First-principles data

[r2SCAN+rVV10] RbNaHgCl₄ in P2₁: volume = 28.3 A^3/atom
[r2SCAN meta-GGA] GaAlAs2 in Pna21: volume = 22.8 A^3/atom
[r2SCAN+rVV10] LaIrSe2S in Pnma: volume = 21.1 A^3/atom
[r2SCAN meta-GGA] ZrCu in Pm-3m, no spin: volume = 17.2 A^3/atom
[r2SCAN+rVV10] Na₅LaSe₄ in I222: volume = 29.3 A^3/atom
[r2SCAN meta-GGA] Li₃InCl₆ in C2: volume = 22.0 A^3/atom
[r2SCAN+rVV10] PbTa₂S₂ in P3̄m1: volume = 20.8 A^3/atom
[r2SCAN+U] Ti₆O₁₁ in C2/m: volume = 12.1 A^3/atom; vs observed: volume = 11.48 Å³/atom (diffraction)
[r2SCAN meta-GGA] Ta₃CoB₂ in Amm2: volume = 12.4 A^3/atom
[r2SCAN meta-GGA] RbCdBr₃ in P4/mbm: volume = 32.6 A^3/atom
[r2SCAN meta-GGA] BaMgMnBi2 in Pnma: volume = 32.2 A^3/atom
[r2SCAN meta-GGA] LiInH₄ in I4₁/a: volume = 11.3 A^3/atom
[r2SCAN meta-GGA] SrWN₃ in P1: volume = 14.4 A^3/atom
[r2SCAN meta-GGA] tetragonal V₅Si₃: volume = 12.8 A^3/atom; vs observed: volume = 13.21 Å³/atom (diffraction)
[r2SCAN+U+rVV10] Fe₃VO₆ in Pna2₁: volume = 10.6 A^3/atom
[r2SCAN meta-GGA] RbCd₂SnP₃ in P4₂/mmc: volume = 27.9 A^3/atom
[r2SCAN+D4] As₂TeSe₂ in C2: volume = 30.3 A^3/atom
[r2SCAN meta-GGA] CsNa₃Th₂F₁₂ in R3: volume = 16.4 A^3/atom
[HSE06 hybrid DFT] Ba₃WO₆ in I4/m: volume = 16.8 A^3/atom
[HSE06 hybrid DFT] Li₄SiO₄ in R3m: volume = 8.8 A^3/atom
[r2SCAN meta-GGA] Li₇Ag₅Se₆ in P1: volume = 19.4 A^3/atom
[HSE06 hybrid DFT] Ra₂ZrO₄ in I4/mmm: volume = 17.7 A^3/atom
[r2SCAN meta-GGA] Rb34Sr7S24 in P1: volume = 37.2 A^3/atom
[r2SCANh] BaSrTiTcO₆ in F4̄3m: volume = 12.5 A^3/atom
[r2SCAN+U] NiFeO₂(OH)₂ in Fdd2: volume = 7.9 A^3/atom
[DFT (PBE)] CsHoTe₂ in I4̄2d: volume = 51.9 A^3/atom
[r2SCAN meta-GGA] Li7N2Cl in Cmcm: volume = 11.0 A^3/atom
[r2SCAN meta-GGA] NaMn₂SbPo in I4₁md: volume = 28.6 A^3/atom
[r2SCAN meta-GGA] RbAuS2 in P4/mbm: volume = 26.8 A^3/atom
[r2SCAN meta-GGA] CoCrO(AsO₄) in C2/c: volume = 11.5 A^3/atom
[r2SCAN meta-GGA] AlRhS₃ in R3c: volume = 16.8 A^3/atom
[r2SCAN+D4] BiAsI₅Cl in P1̄: volume = 40.0 A^3/atom